Li2CuUO4 (I4/mmm) was studied in r2SCAN+U, where its net spin moment equals 0.00 Bohr magnetons per atom.
K2NiH6 (Fm-3m) was studied in DD-r2SCANH, where its difference between the lowest direct and fundamental band gaps (E_dir − Eg) in DD-r2SCANH equals 0.08 eV.
Within r2SCAN meta-GGA, TbBS3 (Pna21) (remark: 4f moments left out) is found to have a net spin moment of 0.00 Bohr magnetons per atom.
Within r2SCAN+rVV10, Zn2SeCl2 (C2) is found to have a density of 3.82 g/cm3, an energy relative to the most stable decomposition products of 13 meV/atom and an atomization energy per atom of 2.91 eV atom⁻¹.
Within DD-r2SCANH with spin-orbit coupling, rhombohedral yttrium oxyfluoride (R-3m) is found to have a calculated bandgap energy of 8.24 eV. Measurements on it find a band gap of 7.2 eV (powder).
BaMg7Hg2 (P4/mmm) (wavelength: 633, thickness: 10) was studied in GGA-PBEsol, where its chroma equals 2, its solar absorptivity of a planar surface equals 15 %, its visible light transmittance of a film 10 nm thick equals 26 %, its photon-energy span of the hyperbolic band equals 0.00 eV and its polarised reflectance contrast ΔR at 633 nm equals 2 points.
ordered Sn0.5Ge0.5O2 (I-4) was studied in HSE06 hybrid DFT, where its net spin moment equals 0.00 Bohr magnetons per atom.
barium monoxide (F-43m) was studied in r2SCAN meta-GGA, where its formation energy from the elements equals -2.66 eV atom⁻¹. As measured, BaO (cubic, Fm-3m) has a formation enthalpy of -558.1 kJ/mol (293 K).
Within HSE06 hybrid DFT, Pb3O2(CO3) (Cmc21) is found to have a calculated smallest direct gap of 3.33 eV and a calculated SOC-corrected band gap of 3.16 eV.
Na2TiO3 (C2/m) was studied in HSE06, of the electrons alone, at long wavelengths, where its double refraction equals 0.270 and its refraction index equals 1.909.
Mg7Pd3 (P4/mbm) was studied in r2SCAN meta-GGA, where its formation energy from the elements equals -0.41 eV atom⁻¹.
Within r2SCAN+rVV10, CuTiS2 (P63mc) is found to have a formation energy from the elements of -1.13 eV atom⁻¹.
Zr3O (R32) was studied in r2SCAN+rVV10, where its maximum plasma frequency equals 2.21 eV and its ratio of the largest to the intermediate principal plasma frequency equals 1.6.
Within r2SCAN meta-GGA, Mg6AuGa2 (P-6) is found to have a solar absorptivity of a planar surface of 25 %, a localized surface plasmon resonance quality factor −ε1/ε2 at 300 nm of 2.16, an optical reflectivity at a wavelength of 300 nm of 77 %, a visible light transmittance of a film 10 nm thick of 13 %, a polarised reflectance contrast ΔR at 300 nm of 1 points and an intermediate-to-maximum principal plasma frequency ratio of 0.78.
Within r2SCAN, of the electrons alone, at long wavelengths, AcBiO2Se (Cm) is found to have a refraction index of 2.554 and a double refraction of 0.270.
Within HSE06 hybrid DFT, Ra2LaI2Br5 (P21/m) is found to have a calculated bandgap energy of 4.20 eV.